- BaB2O4 in R3c, +1% uniaxial strain along [0001]: r2SCAN meta-GGA unit-cell edge length a 12.55 Å, unit-cell parameter c 12.83 Å, mass density 3.806 g/cc, average nearest-neighbor distance 1.531 Å, shortest O–neighbor distance in the first coordination shell 1.318 Å, longest O bond length in the first coordination shell 1.415 Å; vs measured: unstrained BaB2O4 (R3c): a = 12.587, c = 12.709 Å (123 K, diffraction); unstrained BaB2O4 (β, R3c): density = 3.85 g/cm³ (single crystal)
- Mg₂BeCd₃Te₆ in P3m1, no. 156: r2SCAN meta-GGA unit-cell edge length a 4.507 Å, unit-cell parameter c 22.30 Å, mass density 4.913 g/cc, average nearest-neighbor distance 2.727 Å
- IrNi₅ in P6̄2m, no. 189: GGA-PBEsol unit-cell edge length a 4.333 Å, unit-cell parameter c 4.104 Å, mass density 12.09 g/cc, average nearest-neighbor distance 2.496 Å, shortest Ni–neighbor distance in the first coordination shell 2.491 Å, longest Ni bond length in the first coordination shell 2.523 Å
- CF₅NS₂ in P1̄, no. 2, +2% biaxial strain in the (100) plane: HSE06+D3 unit-cell edge length a 4.792 Å, lattice constant b 7.473 Å, unit-cell parameter c 8.102 Å, mass density 2.135 g/cc, average nearest-neighbor distance 1.492 Å, shortest C–neighbor distance in the first coordination shell 1.216 Å; vs measured: CF5NS2 (P-1): a = 4.851, b = 7.407, c = 7.946 Å (single crystal, low-temperature single-crystal X-ray diffraction, on the paper's own axes)
- InAl₂GaSb₃As in Pm, no. 6: r2SCAN meta-GGA unit-cell edge length a 7.128 Å, lattice constant b 4.336 Å, unit-cell parameter c 7.514 Å, mass density 4.853 g/cc, average nearest-neighbor distance 2.604 Å, angle β between the conventional lattice vectors a and c 90.13 degrees
- C₂P₂O₆S₂ in C2/c, no. 15, at 6 GPa: r2SCAN+D3(BJ) unit-cell edge length a 7.725 Å, lattice constant b 6.870 Å, unit-cell parameter c 11.37 Å, mass density 2.725 g/cc, average nearest-neighbor distance 1.461 Å
- Mg₃PN₃ in P6₃/mmc, no. 194: r2SCAN meta-GGA unit-cell edge length a 3.519 Å, unit-cell parameter c 16.88 Å, mass density 2.675 g/cc, average nearest-neighbor distance 1.864 Å, shortest N–neighbor distance in the first coordination shell 1.629 Å, longest N bond length in the first coordination shell 2.049 Å
- Sr3Rh7Cu2 in R-3m, at 5 GPa: r2SCAN meta-GGA unit-cell edge length a 5.312 Å, unit-cell parameter c 25.23 Å, mass density 8.968 g/cc, average nearest-neighbor distance 2.679 Å, shortest Rh–neighbor distance in the first coordination shell 2.535 Å, longest Rh bond length in the first coordination shell 2.677 Å
- Ni₂CoCuIn₂ in P3m1, no. 156, +3% biaxial strain in the (0001) plane: GGA-PBEsol unit-cell edge length a 4.350 Å, unit-cell parameter c 5.124 Å, mass density 9.287 g/cc, average nearest-neighbor distance 2.518 Å, shortest Cu–neighbor distance in the first coordination shell 2.551 Å, longest Cu bond length in the first coordination shell 2.983 Å
- AgSnGaF₆ in P3, no. 143, -0.75% biaxial strain in the (0001) plane: r2SCAN+rVV10 unit-cell edge length a 5.519 Å, unit-cell parameter c 4.384 Å, mass density 5.891 g/cc, average nearest-neighbor distance 2.023 Å, shortest Sn–neighbor distance in the first coordination shell 2.400 Å, longest Sn bond length in the first coordination shell 2.460 Å
- NaAgS in Cmme, no. 67: GGA-PBEsol unit-cell edge length a 6.542 Å, lattice constant b 7.480 Å, unit-cell parameter c 5.784 Å, mass density 3.824 g/cc, average nearest-neighbor distance 2.480 Å
- BiS₂ in C2/m, no. 12, +1.6% uniaxial strain along [001]: r2SCAN+D3(BJ) unit-cell edge length a 15.84 Å, lattice constant b 4.009 Å, unit-cell parameter c 11.59 Å, mass density 6.232 g/cc, average nearest-neighbor distance 2.430 Å, shortest Bi–neighbor distance in the first coordination shell 2.609 Å
- Zr6GeBi2 in P-62m, P-62m order with 50% unlike pairs: r2SCAN meta-GGA unit-cell edge length a 7.682 Å, unit-cell parameter c 3.996 Å, mass density 8.439 g/cc, average nearest-neighbor distance 2.873 Å
- Y₃PdZn₂ in P4/mmm, no. 123, -2.4% uniaxial strain along [001]: r2SCAN meta-GGA unit-cell edge length a 3.573 Å, unit-cell parameter c 10.32 Å, mass density 6.350 g/cc, average nearest-neighbor distance 3.043 Å, shortest Zn–neighbor distance in the first coordination shell 3.052 Å, longest Zn bond length in the first coordination shell 3.573 Å
- C₄H₁₂Si in Pnma, no. 62, at 4 GPa: HSE06+D3 unit-cell edge length a 11.93 Å, lattice constant b 7.201 Å, unit-cell parameter c 5.756 Å, mass density 1.185 g/cc, average nearest-neighbor distance 1.132 Å, shortest C–neighbor distance in the first coordination shell 1.085 Å; vs measured: C4H12Si (Pnma): a = 13.131, b = 8.198, c = 6.329 Å (single crystal, 100 K, single-crystal X-ray diffraction, on the paper's own axes)
- H6FeO3F3 in R3m: GGA-PBEsol (remark: not the ground state; doubtful) unit-cell edge length a 7.046 Å, unit-cell parameter c 8.698 Å
- YGaI₂Cl₂ in P1̄, no. 2, -1% biaxial strain in the (001) plane: r2SCAN+rVV10 unit-cell edge length a 7.732 Å, lattice constant b 7.956 Å, unit-cell parameter c 8.361 Å, mass density 3.872 g/cc, average nearest-neighbor distance 2.811 Å, shortest Ga–neighbor distance in the first coordination shell 2.940 Å
- SnGe₆Se₃Te₄ in R3m, no. 160, +1.5% biaxial strain in the (0001) plane: r2SCAN+rVV10 unit-cell edge length a 4.170 Å, unit-cell parameter c 73.08 Å, mass density 5.893 g/cc, average nearest-neighbor distance 2.799 Å, shortest Se–neighbor distance in the first coordination shell 2.706 Å, longest Se bond length in the first coordination shell 3.105 Å
- Nb₂Mo₂CN₃ in P3m1, no. 156, +2.4% uniaxial strain along [0001]: r2SCAN meta-GGA unit-cell edge length a 2.905 Å, unit-cell parameter c 11.78 Å, mass density 8.331 g/cc, average nearest-neighbor distance 2.185 Å, shortest N–neighbor distance in the first coordination shell 2.145 Å, longest N bond length in the first coordination shell 2.358 Å
- Hf₂TiS₆ in P3̄1m, no. 162: r2SCAN+rVV10 unit-cell edge length a 6.162 Å, unit-cell parameter c 5.823 Å, mass density 5.179 g/cc, average nearest-neighbor distance 2.466 Å
- alpha-BaCu₂Se₂, +1.5% biaxial strain in the (001) plane: r2SCAN meta-GGA unit-cell edge length a 9.733 Å, lattice constant b 4.261 Å, unit-cell parameter c 10.67 Å, mass density 6.340 g/cc, average nearest-neighbor distance 2.617 Å, shortest Ba–neighbor distance in the first coordination shell 3.188 Å; vs measured: BaCu2Se2 (Pnma): a = 9.594, b = 4.214, c = 10.775 Å (diffraction, on the paper's own axes)
- VNiSi in Pnma, -2.4% uniaxial strain along [001]: r2SCAN meta-GGA unit-cell edge length a 5.979 Å, lattice constant b 3.544 Å, unit-cell parameter c 6.722 Å, mass density 6.421 g/cc, average nearest-neighbor distance 2.313 Å, shortest Si–neighbor distance in the first coordination shell 2.231 Å; vs measured: VNiSi (Pnma): a = 5.956 Å (powder, Guinier X-ray diffraction, on the paper's own axes)
- ReTe₂Cl₁₂ in P1̄, no. 2, +1.2% uniaxial strain along [001]: r2SCAN+rVV10 unit-cell edge length a 6.442 Å, lattice constant b 6.911 Å, unit-cell parameter c 10.69 Å, mass density 3.563 g/cc, average nearest-neighbor distance 2.345 Å, shortest Re–neighbor distance in the first coordination shell 2.356 Å
- TiSn₂O₆ in P3̄1m, no. 162, P-31m order with 67% unlike pairs: r2SCAN meta-GGA unit-cell edge length a 5.195 Å, unit-cell parameter c 4.360 Å, mass density 6.213 g/cc, average nearest-neighbor distance 2.016 Å
- K₂PdHg₂Cl₈ in C2/m, no. 12, -1.5% biaxial strain in the (100) plane: HSE06 hybrid DFT unit-cell edge length a 11.43 Å, lattice constant b 6.809 Å, unit-cell parameter c 9.975 Å, mass density 3.885 g/cc, average nearest-neighbor distance 2.465 Å, shortest K–neighbor distance in the first coordination shell 3.284 Å
- PdInF₆ in C2/m, no. 12: r2SCAN+rVV10 unit-cell edge length a 5.268 Å, lattice constant b 8.078 Å, unit-cell parameter c 5.195 Å, mass density 5.199 g/cc, average nearest-neighbor distance 1.991 Å, angle β between the conventional lattice vectors a and c 104.4 degrees
- TlHCl₂ in P2₁/m, no. 11: rev-vdW-DF2 unit-cell edge length a 4.671 Å, lattice constant b 4.512 Å, unit-cell parameter c 9.899 Å, mass density 4.448 g/cc, average nearest-neighbor distance 1.958 Å, angle β between the conventional lattice vectors a and c 98.52 degrees
- BaMg₂AgSi in I4mm, no. 107: r2SCAN meta-GGA unit-cell edge length a 4.577 Å, unit-cell parameter c 12.00 Å, mass density 4.252 g/cc, average nearest-neighbor distance 2.871 Å, shortest Mg–neighbor distance in the first coordination shell 2.763 Å, longest Mg bond length in the first coordination shell 2.901 Å
- LaEuMn₂O₆ in P4/mmm, no. 123: GGA-PBEsol unit-cell edge length a 3.816 Å, unit-cell parameter c 7.635 Å, mass density 7.420 g/cc, average nearest-neighbor distance 2.061 Å
- CrZn3Se4 in P-43m, spins alternating (001) planes: GGA-PBEsol unit-cell edge length a 5.635 Å, mass density 5.235 g/cc, average nearest-neighbor distance 2.477 Å
- Zr₄TaN₄ in I4/m, no. 87, +1% biaxial strain in the (001) plane: r2SCAN meta-GGA unit-cell edge length a 7.161 Å, unit-cell parameter c 4.618 Å, mass density 8.441 g/cc, average nearest-neighbor distance 2.237 Å, shortest Ta–neighbor distance in the first coordination shell 2.228 Å, longest Ta bond length in the first coordination shell 2.228 Å
- Ir₃PtMn in R3m, no. 160, at 2.5 GPa: GGA-PBEsol unit-cell edge length a 2.681 Å, unit-cell parameter c 32.69 Å, mass density 20.24 g/cc, average nearest-neighbor distance 2.594 Å, average distance from the Mn site to its 12 nearest neighbors 2.613 Å